Calculated properties

Calculations on rhombohedral Fe<sub>3</sub>Co (R-3m) (+1% uniaxial strain along [11-20]) with PET-OMat-S (machine-learned potential) yield a volume of 10.7 Å³ per atom.

As measured, unstrained CdTe (F-43m) has a volume of 34.01 Å³/atom (diffraction). With bond-order (force field), we obtain for CdTe (+0.5% uniaxial strain along [111]) a volume of 34.2 Å³ per atom.